double perovskite Sr2CoNbO6 in Fm-3m, tin at the cobalt position, 1/4 substitution / DFT-r2SCAN (remark: doubtful: the cells may be in different spin or electronic states, so their differences needn't come from the stated change) / lattice constant a 7.958 Å / mean distance from the doped site to its 6 nearest neighbours 2.041 Å / change in volume per atom 7.447 %
PdPt3Ni4Sn8 in I4mm / DFT-r2SCAN / volume 18 Å³ per atom
Sc3Ir2Sn in P4/mmm, (101) face, 9.0 Å slab / DFT-HSE06 / work function 3.3 eV
LaScO3 in R3c / DFT-r2SCAN / volume 13 Å³ per atom [observed: LaScO3 (Pnma): volume = 13.31 Å³/atom (diffraction)]
LaAg2Zn in R-3m, neutral silver-on-zinc antisite, 32-atom supercell / vdW-DF3-opt1 / density of states within about 0.4 eV of the Fermi level 0.666 states/eV per atom
CaPtP in Pmc21, (110) face, 11.5 Å slab / r²SCAN+D3(BJ) (remark: doubtful: the gap is so narrow that the bands may be crossed or inverted) / calculated band gap 0.0 eV
Ca2MgPt2, (100)-oriented film, ≈9 Å thick, Ca → Ba substitution at the outermost Ca sites / MGGAC / calculated band gap 0.0 eV
NiAs-type MgTe in P63/mmc, tin at the tellurium position, 1/36 substitution / DFT-HSE06 (remark: doubtful: the cell isn't fully relaxed) / substitution energy 3.5 eV
HfSSe in C2/m / mTASK / mean electron effective mass 0.61 electron masses
Ba2Pt5Si in I4mm / r²SCAN+SOC / density of states within about 0.4 eV of the Fermi level 0.357 states/eV per atom
GdRu2B2 in Fddd, (010) face, 8.9 Å slab / LDA+U (remark: doubtful: it includes the strain energy of another functional's geometry) / surface energy 2.4 J/m²
La3TiPd12 in P4/mmm, neutral Pd vacancy (site 3 of 5), 32-atom cell / DFT-r2SCAN / mean outward shift of the defect site's first shell of neighbours 0.002 Å / largest shift of a host atom 0.039 Å
InGa5AlSb7 in Cm, neutral antimony-on-gallium antisite (site 4 of 5), relative to the pure elements, supercell of 28 atoms / DFT-HSE06 (remark: doubtful: it includes the strain energy of another functional's geometry) / formation energy 2.2 eV
Ag5In3 in Cmmm / BEEF-vdW / density of states within about 0.4 eV of the Fermi level 0.318 states/eV per atom
ordered W0.5Mo0.5S0.5Se1.5 in Pmm2, neutral molybdenum-on-selenium antisite (site 2 of 3), 48-atom supercell / optB88-vdW / net spin moment of the cell 2.002 μB / largest spin moment on one atom 1.690 μB
TiIrPdCu in F-43m, (110) face, 6.4 Å slab / DFT-HSE06 / calculated band gap 0.0 eV
GaAlAs2 in Imm2, (100) surface, 5.6 Å film / DFT-r2SCAN / work function 5.1 eV
BSe in R-3m, sheet, 2 layers / HSE06+D3(BJ) / calculated band gap 3.3 eV
ordered Rb0.5K0.25Na0.25PbSb in Cm / DFT (LDA) (remark: doubtful: it includes the strain energy of another functional's geometry) / energy of mixing from RbKPb2Sb2 and RbNaPb2Sb2 in the P3m1 structure 2.794 meV/atom
Zr5Pb3As in P63/mcm / DFT-HSE06 / density of states within about 0.4 eV of the Fermi level 0.402 states/eV per atom
NiRu7Si12 in C222 / MACE-MPA-0 (machine-learned potential) / formation energy -0.5 eV per atom
TaNbGe in Pnma, (001) face, 4.2 Å slab / rev-vdW-DF2 / density of states within about 0.2 eV of the Fermi level 0.610 states/eV per atom
Ca3LaGe2 in Pmc21, (110) face, 4.2 Å slab / DFT-PBEsol / density of states within about 0.2 eV of the Fermi level 0.713 states/eV per atom
ordered Ga0.8Al0.2P0.6As0.4 in R3m, (11-20) face, 5.9 Å slab / DFT-HSE06 / electron affinity 4.8 eV
Mg4CdHg5S2Se8 in Pm / DFT-r2SCAN / mean distance from Cd to its 4 nearest neighbours 2.639 Å / mean distance from Hg to its 4 nearest neighbours 2.653 Å
TiVO3 in R32, neutral V vacancy, 40-atom cell, from the pure elements / DFT-PBEsol (remark: doubtful) / formation energy 1.7 eV
TaNi2Al5 in I4/mmm, (100) face, 7.9 Å slab / DFT-HSE06 (remark: doubtful: it includes the strain energy of another functional's geometry) / surface energy 1.9 J/m²
SrPtZn in P4/nmm / PET-MAD-S 1.6 (machine-learned potential) / volume 23 Å³ per atom
Ga2AlAs3 in P31m / GAM / hole mass (harmonic mean over directions) 0.167 m_e
Zr2TiCu in P4/mmm, (110) face, 8.7 Å slab / DFT-HSE06 / work function 3.9 eV
Sc2Pt5Ge in Pbam, gold at the platinum position (site 2 of 3), doped with 10% gold / DFT-HSE06 / density of states within about 0.4 eV of the Fermi level 0.316 states/eV per atom
Pb4MgSe5 in I4 / PET-MAD-S 1.6 (machine-learned potential) / elastic constant C44 12.90 GPa / highest zone-centre vibration of the computed cell 189.0 cm⁻¹ / Poisson's ratio (Hill average) 0.280 / longitudinal speed of sound in a polycrystal 3.168 km/s / transverse speed of sound in a polycrystal 1.751 km/s / elastic Debye temperature 191.2 K